## Li3LaTi2Nb2O12 (space group R3)
HSE06 results
remark: without LO-TO splitting
highest optical phonon frequency at Γ: 869 cm^-1

## Tc5Si3 (space group No. 193), (11-22) slab
r2SCAN results
surface energy per unit area: 2.38 J m-2

## WO3 (tungsten(VI) oxide) (space group No. 60)
r2SCAN+U results
calculated energy band gap: 2.16 eV
experimental value: WO3 (P21/c): band gap 2.72 eV

## epsilon-molybdenum(VI) oxide, (001) slab
r2SCAN+rVV10 results
surface energy per unit area: 0.21 J m-2

## InTe (space group P63/mmc), (11-24) surface
r2SCAN+rVV10 results
E_vac − EF: 4.41 eV

## SrAl2O(BO3)2 (space group No. 182)
r2SCAN results
net magnetic moment μ: 0.00 μ_B/atom

## orthorhombic ruthenium ditelluride, temperature: 600, bands: hse06, carriers: electrons, doping: 19
AMSET without the carriers' screening of phonons (r2SCAN's bands fitted to HSE06's, with spin-orbit coupling) results
n-type Seebeck coefficient S (10¹⁹ cm⁻³, 600 K, AMSET): -464 μV/K
peak n-type thermoelectric power factor S²σ at 600 K from AMSET: 60.8 μW/(cm K²)
(S²σ)_max along the best-performing axis (n-type, T = 600 K, AMSET): 76.3 μW/(cm K²)
best-to-worst-axis S²σ ratio at 600 K from AMSET, at the electron concentration that maximizes the best-axis S²σ: 1.7
ZT at optimal n-type doping (T = 600 K, assumed κL): 1.22

## Ti2InN MAX phase
r2SCAN, from the Fermi surface results
direction-averaged plasma frequency: 3.33 eV

## SnSi (space group No. 216), temperature: 600, bands: hse06, carriers: electrons, doping: 19
strained cells' stresses (r2SCAN) results
longitudinal modulus used as AMSET input: 120 GPa

## CaCo2O4 (space group Cmcm)
HSE06 results
calculated direct band gap: 2.94 eV

## MnWO4 (manganese tungstate) (space group No. 13)
r2SCAN+U results
bulk elastic modulus: 139 GPa
experimental value: bulk modulus 131 GPa (single crystal, high-pressure single-crystal diffraction of Macavei and Schulz)

## GaAsO4 (gallium arsenate) (space group No. 109), (110) slab
r2SCAN results
surface energy per unit area: 0.82 J m-2

## AlAsO4 (space group I41md)
DD-r2SCANH with spin-orbit coupling results
calculated energy band gap: 4.12 eV

## CaCu4P2 (space group P42/mnm)
r2SCAN results
average volume per atom: 14.2 Å³/atom

## KPb2F5 (space group No. 14)
r2SCAN results
net magnetic moment μ: 0.00 μ_B/atom

## BaPd5Sb4 (space group No. 85), (100) slab
r2SCAN results
surface energy per unit area: 0.59 J m-2